## LaTeO in Cmce, no. 64
GGA-PBEsol results
reflectance R at λ = 589 nm: 38.16 %
real refractive index (193 nm): 1.905
k (193 nm): 1.752

## Mn6S3SeTe2 in Cm
PET-OMat-S (machine-learned potential) results
volume per atom: 25.8 Å³ per atom

## InAl3P2As2 in Cmm2, no. 35
DD-RSH-CAM results
theoretical energy band gap: 2.00 eV

## Ru4Ni5Pt in Amm2, no. 38, at the lattice parameters of Co4Ni5Pt
HSE results
theoretical energy band gap: 0.00 eV

## TaAsSe in Immm
r²SCAN results
heat of formation: -0.61 eV per atom

## Hg2Zn3Se4Te in R3m, at 2 GPa
HSE results
a-axis lattice constant: 4.175 angstrom
lattice constant c: 51.47 angstrom
mass density: 6.673 g/cm^3
average nearest-neighbor distance: 2.522 angstrom
distance from mercury to the closest atom in its first coordination shell: 2.615 angstrom
longest center-to-vertex distance in the Hg coordination polyhedron: 2.629 angstrom

## CsK3S2 in I-42d, no. 122
HSE results
energy relative to the ordered P-4m2 structure: -3.947 meV atom⁻¹

## D022 NbPd3
AM05 results
volume per atom: 14.9 Å³ per atom
experimental value: volume = 15.01 Å³/atom (diffraction)

## TiSiC2 in P6_3mc, no. 186
GGA-PBEsol results
volume per atom: 11.6 Å³ per atom

## SrPbBi4O8 in Cm, no. 8
TASK results
remark: doubtful
mh* (harmonic average over directions): 3.740 m_e

## Sc2SbAs in R-3m
r²SCAN results
heat of formation: -1.35 eV per atom

## Hf4Fe3Co in Pmmm, no. 47
mBEEF results
near-Fermi-level density of states (DOS, window half-width ≈ 0.2 eV): 0.414 states/eV per atom
spin polarization near the Fermi level: 48.35 %
largest atomic spin magnetic moment: 1.327 Bohr magnetons

## SnGe3Si10 in R3m, no. 160, biaxially strained by -2% in the (0001) plane
r²SCAN results
a-axis lattice constant: 3.848 angstrom
lattice constant c: 68.32 angstrom
mass density: 3.511 g/cm^3
average nearest-neighbor distance: 2.370 angstrom
distance from germanium to the closest atom in its first coordination shell: 2.371 angstrom
longest center-to-vertex distance in the Ge coordination polyhedron: 2.518 angstrom

## Rh2AlIn in P-3m1
MS2 results
remark: doubtful: it includes the strain energy of another functional's geometry
heat of formation: -0.76 eV per atom

## MnFePt4Ga2 in P4/mmm, no. 123
PBEsol+SOC results
net magnetic moment μ: 0.92 μ_B/atom

## Sr2AgTl in P21/m
PET-OMat-S (machine-learned potential) results
remark: doubtful: it relaxed to a cell whose proportions differ from the given one's by over 8%
lowest optical phonon frequency at Γ (imaginary shown as negative): 35.33 cm^-1

## Sn2GeSi5 in Amm2, no. 38
PET-MAD-S 1.6 (machine-learned potential) results
volume per atom: 23.9 Å³ per atom

## Ti4N2O5 in I4cm, no. 108
r²SCAN+D3(BJ)-ATM results
mh* (harmonic average over directions): 0.777 m_e

## CsMnSb in P4/nmm, no. 129, at the lattice parameters of RbMnSb
DFT-LDA results
largest atomic spin magnetic moment: 3.524 Bohr magnetons
magnetocrystalline anisotropy energy (positive for an easy axis): 0.151 meV atom⁻¹
MCA energy density (+ easy axis, − easy plane): 0.815 MJ/m³
mL (most magnetic element): 0.054 Bohr magnetons
experimental value: unstrained CsMnSb (P4/nmm): ordered moment = 4.31 μB (powder, for Mn, 10 K, neutron diffraction)

## Ag2ZnSiSe2Te2 in C2, no. 5, ε_[100] = -1%, uniaxial
GGA-PBEsol results
volume per atom: 26.0 Å³ per atom

## Al8N2P4SbAs in Amm2, no. 38
M11-L results
theoretical direct gap Eg,dir: 0.395 eV

## Ruddlesden-Popper Sr2MoO4
HSE results
near-Fermi-level density of states (DOS, window half-width ≈ 0.2 eV): 0.151 states/eV per atom

## BaSeP2O8 in C2/m, -4.5% biaxial strain in the (001) plane
GGA-PBEsol results
energy difference ΔE with respect to the unstrained lattice: 27.00 meV atom⁻¹
average in-plane normal stress (+ tensile, − compressive): -7.137 GPa

## Sc2Ni4SiGeC2 in Amm2, no. 38
r²SCAN+rVV10 results
heat of formation: -0.49 eV per atom